{"formula": "Hf₂Ir", "sg": "I4/mcm, tetragonal", "xc": "PBEsol", "volume [Å³ per atom]": 19}
{"formula": "In₂HfBr₆", "sg": "C2/m, monoclinic", "xc": "r²SCAN", "volume [Å³ per atom]": 33}
{"formula": "Ag₃BiSe₄", "sg": "P-43m, cubic", "xc": "PBEsol", "volume [Å³ per atom]": 27}
{"formula": "Ta₂VCo₂Ni", "sg": "C2/m, monoclinic", "xc": "optPBE-vdW", "volume [Å³ per atom]": 13}
{"formula": "Cr₇Ge", "sg": "Pm-3, cubic", "case": "-0.5% biaxial strain in the (001) plane", "xc": "r²SCAN", "volume [Å³ per atom]": 12}
{"formula": "TaVMoRh", "sg": "F-43m, cubic", "xc": "PBEsol", "volume [Å³ per atom]": 15}
{"formula": "CsKPdH₂", "sg": "R3m, rhombohedral", "xc": "HSE06", "volume [Å³ per atom]": 30}
{"formula": "ZnAsP", "sg": "C2, monoclinic", "xc": "PET-MAD-S 1.6 (machine-learned potential)", "volume [Å³ per atom]": 20}
{"formula": "CuAgAl2C2O2Cl8", "sg": "P1", "case": "+0.75% uniaxial strain along [010]", "xc": "r2SCAN+D3(BJ)", "volume [Å³ per atom]": 24}
{"formula": "LiZrPdAl", "sg": "F-43m, cubic", "xc": "WC", "volume [Å³ per atom]": 16}
{"formula": "Sn₃As₂Se₆", "sg": "P-3, trigonal", "xc": "HSE06", "volume [Å³ per atom]": 29}
{"formula": "Mo₂Ru₃Cu₂Rh", "sg": "Amm2, orthorhombic", "xc": "PBEsol", "volume [Å³ per atom]": 13}
{"formula": "In₄AsPBi₂", "sg": "I-4, tetragonal", "xc": "PBEsol", "volume [Å³ per atom]": 32}
{"formula": "BeC₂", "sg": "P4₂/mnm, tetragonal", "xc": "rev-vdW-DF2", "volume [Å³ per atom]": 10}
{"formula": "tetragonal MnN", "case": "+1.6% biaxial strain in the (001) plane", "xc": "MACE-MPA-0 (machine-learned potential)", "volume [Å³ per atom]": 9}
{"formula": "SiC", "sg": "P42/mnm", "case": "-1% uniaxial strain along [100]", "xc": "r²SCAN", "volume [Å³ per atom]": 11, "measured": "unstrained SiC (R3m): volume 10.33 Å³/atom (diffraction)"}